Computed values

PBEsol gives TaWCN (Cm) (remark: doubtful: it includes the strain energy of another functional's geometry) a formation enthalpy of -0.7 eV per atom.

PBEsol gives the (010) facet of W2MoGeSi5 (Cm, monoclinic) (4.6 Å film) an electron work function of 4.6 eV.

PBEsol predicts that an In_Ga center (next to 4 Sb) in Ga2AlAsSb2 (P21, monoclinic) (1 in 8) has a substitutional energy of 0.3 eV.

PET-OMat-S (machine-learned potential) predicts that AuCuSn2 (Imm2, orthorhombic) has an average volume per atom of 22 Å³ per atom.

r²SCAN gives Ti4CoIr3Sb4 (P-43m, cubic) a hole conductivity effective mass (directional harmonic mean) of 0.584 m_0 and an alloy formation enthalpy from the F-43m parent compounds TiCoSb and TiIrSb of 12.89 meV atom⁻¹.

optB86b-vdW gives the (111) surface of Pd (Fm-3m) (20.1 Å film) (remark: doubtful: it includes the strain energy of another functional's geometry) a surface energy σ of 1.8 J m⁻². Measurements on Pd (fcc, Fm-3m) find a mean surface energy of 2.1 J/m².

PET-OMat-S (machine-learned potential) predicts that In3PAs2 (I-4m2, tetragonal) (remark: without LO-TO splitting) has a maximum zone-center phonon frequency (no LO-TO splitting) of 286 cm^-1.

r2SCAN+rVV10 gives the (10-10) facet of Ti2CN (R-3m, rhombohedral) (3.5 Å film) an electron work function of 3.2 eV.

r²SCAN gives a S_B center (4-fold site) in oP10-CrB4 (12.5% S) a cell parameter a of 5.098 Å, a b of 6.004 Å, a cell length c of 2.984 Å, an average distance from the impurity site to the 4 nearest atoms of 2.030 Å and a relative variation of the volume per atom of 23.72 %.

PBEsol predicts that a neutral Pt-on-Cu antisite (next to 8 Al and 2 Ru) in RuPtCu2Al8 (C222) (36-atom cell, from the pure elements) has an E_form of -1.3 eV.

SCAN predicts that a free-standing 2D crystal of WSSe (R3m, rhombohedral) (1 layer) (remark: doubtful) has an E_vac − E_CBM of 4.1 eV.

LDA gives Li2TaNbO6 (R3, rhombohedral) (remark: doubtful: it includes the strain energy of another functional's geometry) a formation enthalpy of -2.9 eV per atom.

PBE gives a neutral v_O center (site 4 of 4) in CaGa4O7 (C2/c, monoclinic) (24-atom cell, from the pure elements) an E_form of 4.3 eV.

PBEsol gives InGaAs2 (P3m1) (remark: doubtful: it includes the strain energy of another functional's geometry) a formation enthalpy of -0.2 eV per atom.

PBEsol+D3(BJ) gives corundum-type In2O3 an average volume per atom of 13 Å³ per atom. In the lab, In2O3 (R-3c) shows a volume of 12.61 Å³/atom (diffraction).

PBE predicts that the (11-20) facet of KYF4 (R-3m, rhombohedral) (8.1 Å film) has a surface energy σ of 0.3 J m⁻².

PBEsol gives the (110) facet of MnCo3 (P4/mmm, tetragonal) (5.9 Å film) a surface energy σ of 2.6 J m⁻².

r²SCAN gives the (101) facet of tetragonal TlSe (5.4 Å film) an ionisation energy of 5.6 eV.

r2SCAN+SOC predicts that a neutral v_Pd center in ThCr2Si2-type BaPd2As2 (25-atom cell, from the pure elements) (remark: doubtful: it includes the strain energy of another functional's geometry) has an E_form of 0.8 eV.

r2SCAN+rVV10 predicts that the (100) facet of SrScSi4 (I-4m2, tetragonal) (8.4 Å film) (remark: doubtful: it includes the strain energy of another functional's geometry) has a surface energy σ of 0.9 J m⁻².

PBE gives the (10-10) surface of Al6C3SeS2 (P31m) (15.5 Å film) an E_vac − E_CBM of 3.2 eV.

LDA predicts that the (010) facet of Ti2NbN3 (Immm, orthorhombic) (4.3 Å film) has an electron work function of 3.2 eV.

revPBE+D3(BJ) gives Ga2PAs (Pmn21, orthorhombic) a calculated minimum direct band gap of 1.010 eV. In the lab, GaP0.5As0.5 (alloy, F-43m) shows a smallest direct gap of 2.04 eV (polycrystal, 1e+17 carriers per cm³, 300 K, electroreflectance).

LDA predicts that a neutral v_Mg center in MgTe (P6422, hexagonal) (24-atom cell) has a calculated largest energy gap near the Fermi level of 1.650 eV and a calculated HOMO-LUMO gap of 0.000 eV. Experimentally, undoped MgTe (phase not stated) has a band gap of 3.49 eV.

PBEsol gives the (001) facet of HfNbN2 (Pmmn, orthorhombic) (5.3 Å film) a surface energy σ of 2.4 J m⁻².

PBE predicts that a neutral v_Sc center in ScTiN2 (R-3m, rhombohedral) (28-atom cell, from the pure elements) (remark: doubtful: it includes the strain energy of another functional's geometry) has an E_form of 3.9 eV.

PBE predicts that Ta2C (R-3m, rhombohedral) (remark: doubtful: it includes the strain energy of another functional's geometry) has a formation enthalpy of -0.5 eV per atom. When Ta2C (P-3m1) is measured, the formation enthalpy is -210 kJ/mol (298.15 K).

LDA gives BiSbSeTe2 (Pm) (remark: doubtful: it includes the strain energy of another functional's geometry) a formation enthalpy of -0.2 eV per atom.

MACE-MPA-0 (machine-learned potential) gives hexagonal GeSb2Te4 an average volume per atom of 30 Å³ per atom.

HSE06@PBE gives a free-standing 2D crystal of 3R-MoS2 (R3m, rhombohedral) (3 layers) (remark: doubtful) an E_vac − E_CBM of 3.8 eV. In experiments on MoS2 (P63/mmc), the electron affinity is 4 eV.

PET-OMat-S (machine-learned potential) predicts that a neutral v_Ge center in SnSi3Ge4 (P-43m, cubic) (32-atom cell, from the pure elements) has an E_form of 1.9 eV.

r²SCAN gives Ru3RhAl4 (Im-3m, cubic) a N(E) within ~0.4 eV of EF of 0.601 states/eV per atom.